Computed values

Lu1 O6 Sr2 W1 (C2/m), neutral interstitial O, supercell size: 30 atoms by PBEsol => near-Fermi-level density of states (DOS, window half-width ≈ 0.4 eV) 0.201 states/eV per atom
Au2 Cu3 (P4/m) by r²SCAN+rVV10 => near-Fermi-level density of states (DOS, window half-width ≈ 0.4 eV) 0.276 states/eV per atom
Ag2 Au1 Sn1 (I4̄m2), Cu incorporated on the Au sublattice, substitution level 1/8 by HSE12s => near-Fermi-level density of states (DOS, window half-width ≈ 0.4 eV) 0.210 states/eV per atom
Pd1 Pt1 Si1 (P4/nmm), Ga incorporated on the Si sublattice, substitution level 1/8 by HSE06 => near-Fermi-level density of states (DOS, window half-width ≈ 0.4 eV) 0.109 states/eV per atom
Ca1 Ga1 Ge1 Pd2 (P4/nmm) by PBEsol => near-Fermi-level density of states (DOS, window half-width ≈ 0.4 eV) 0.524 states/eV per atom
N2 Te1 Zr2 (P3̄m1), neutral Te vacancy, supercell size: 30 atoms by SCAN+rVV10 => near-Fermi-level density of states (DOS, window half-width ≈ 0.4 eV) 0.189 states/eV per atom
Ba2 Ga1 Ir1 N1 (P4/mmm), Ru incorporated on the Ir sublattice, substitution level 1/6 by HSE06 => near-Fermi-level density of states (DOS, window half-width ≈ 0.4 eV) 0.498 states/eV per atom
Co3 Sn7 (Im3̄m), Sb incorporated on the Sn sublattice (7-fold site), substitution level 1/28 by r2SCAN => near-Fermi-level density of states (DOS, window half-width ≈ 0.4 eV) 0.448 states/eV per atom
As1 Mg1 Pd2 (Pnma), neutral antisite Mg on the As sublattice, supercell size: 32 atoms by HSE06 => near-Fermi-level density of states (DOS, window half-width ≈ 0.4 eV) 0.262 states/eV per atom
Ni2Si (Pmmn), neutral Ni vacancy (12-fold site), 36-atom cell by HSE03 => near-Fermi-level density of states (DOS, window half-width ≈ 0.4 eV) 0.273 states/eV per atom
NbIr (P4/mmm), Bi substituting for Nb, 1 in 16 by r²SCAN+rVV10 => near-Fermi-level density of states (DOS, window half-width ≈ 0.4 eV) 0.719 states/eV per atom
Al1 Au3 Ca2 Ga4 (C222), Sn incorporated on the Ga sublattice (site 2 of 3), substitution level 1/12 by MS-B86bl => near-Fermi-level density of states (DOS, window half-width ≈ 0.4 eV) 0.381 states/eV per atom
Ge1 Si2 Sn1 (Pmm2) by HSE12s => near-Fermi-level density of states (DOS, window half-width ≈ 0.4 eV) 0.063 states/eV per atom
Ir2PdZn4 (I4/mmm), Cu substituting for Pd, 1 in 4 by HISS => near-Fermi-level density of states (DOS, window half-width ≈ 0.4 eV) 0.175 states/eV per atom
Rb3As2 (C2/c), Ba substituting for Rb (10-fold site), 1 in 18 by r2SCAN => near-Fermi-level density of states (DOS, window half-width ≈ 0.4 eV) 0.796 states/eV per atom
Co6AgCu7 (Amm2), Pt substituting for Co (site 3 of 6), 16.7% Pt by BEEF-vdW => near-Fermi-level density of states (DOS, window half-width ≈ 0.4 eV) 0.757 states/eV per atom, spin polarisation near the Fermi level -53.87 %, cell spin magnetic moment 7.792 Bohr magnetons, maximum site-projected spin moment 1.631 Bohr magnetons
Ga2 Zn1 Zr1 (P4/mmm) by r²SCAN+SOC => near-Fermi-level density of states (DOS, window half-width ≈ 0.4 eV) 0.253 states/eV per atom
C8 Nb1 Si4 Zr3 (Pm) by AM05 => near-Fermi-level density of states (DOS, window half-width ≈ 0.4 eV) 0.228 states/eV per atom
Au4 La1 Mg1 Zn2 (R3̄m) by HSE06 => near-Fermi-level density of states (DOS, window half-width ≈ 0.4 eV) 0.367 states/eV per atom
C4 Ta1 V2 W1 (P2/m), Mo incorporated on the W sublattice, substitution level 1/4 by PBEsol => near-Fermi-level density of states (DOS, window half-width ≈ 0.4 eV) 0.479 states/eV per atom
Al1 Co4 Fe3 (P4/mmm), Sn incorporated on the Al sublattice, substitution level 1/4 by r2SCAN => near-Fermi-level density of states (DOS, window half-width ≈ 0.4 eV) 0.237 states/eV per atom, spin polarisation near the Fermi level 23.20 %, cell spin magnetic moment 60.72 Bohr magnetons, maximum site-projected spin moment 3.110 Bohr magnetons
As2 Bi1 Sr5 (I4/mcm) by BEEF-vdW => near-Fermi-level density of states (DOS, window half-width ≈ 0.4 eV) 0.301 states/eV per atom
Ca5 Ir3 O12 (P6̄2m), Hf incorporated on the Ir sublattice, substitution level 1/6 by TM => near-Fermi-level density of states (DOS, window half-width ≈ 0.4 eV) 0.558 states/eV per atom
Al1 Ba1 Ge1 Zn2 (C2) by BLYP => near-Fermi-level density of states (DOS, window half-width ≈ 0.4 eV) 0.303 states/eV per atom
Ba2Ag3GaAl4 (P-4m2), Mg substituting for Ag (4-fold site), 8.33% Mg by PBEsol+SOC => near-Fermi-level density of states (DOS, window half-width ≈ 0.4 eV) 0.566 states/eV per atom
Sb5 Ti10 Zn1 (C2), neutral antisite Ti on the Sb sublattice (next to 10 Ti), supercell size: 32 atoms by r²SCAN+SOC (remark: doubtful: the average over energy may be far from the value at the Fermi level itself, and can even change the other way) => near-Fermi-level density of states (DOS, window half-width ≈ 0.4 eV) 0.870 states/eV per atom
VCuAl (P4/nmm) by PBEsol => near-Fermi-level density of states (DOS, window half-width ≈ 0.4 eV) 0.587 states/eV per atom
In2 La2 O1 Sc2 (I4/mmm) by r²SCAN-L (remark: doubtful: the average over energy may be far from the value at the Fermi level itself, and can even change the other way) => near-Fermi-level density of states (DOS, window half-width ≈ 0.4 eV) 0.627 states/eV per atom
La2Ni2GeAs (P-6m2) by MS-PBEl => near-Fermi-level density of states (DOS, window half-width ≈ 0.4 eV) 0.686 states/eV per atom
cubic quadruple perovskite LaMn₇O₁₂ by PBEsol => near-Fermi-level density of states (DOS, window half-width ≈ 0.4 eV) 0.460 states/eV per atom, spin polarisation near the Fermi level -24.43 %, maximum site-projected spin moment 3.429 Bohr magnetons; vs experiment: LaMn7O12 (monoclinic quadruple perovskite I2/m, C2/m): ordered moment 3.86 μB (for Mn, 1.5 K, neutron powder diffraction)
Ag3 Au1 Y2 (P4mm), Sr incorporated on the Y sublattice (next to 6 Ag and 4 Au), substitution level 1/8 by r²SCAN+SOC => near-Fermi-level density of states (DOS, window half-width ≈ 0.4 eV) 0.359 states/eV per atom
Au1 Nb6 Ru1 (Pm3̄), neutral antisite Au on the Ru sublattice, supercell size: 32 atoms by PBEsol => near-Fermi-level density of states (DOS, window half-width ≈ 0.4 eV) 0.911 states/eV per atom